Simulation summary

tetrahedral FeLiO2 by r²SCAN+U -> bulk modulus 88 GPa; vs experiment: FeLiO2 (disordered rock salt, Fm-3m): bulk modulus = 152.8 GPa (300 K, synchrotron powder XRD)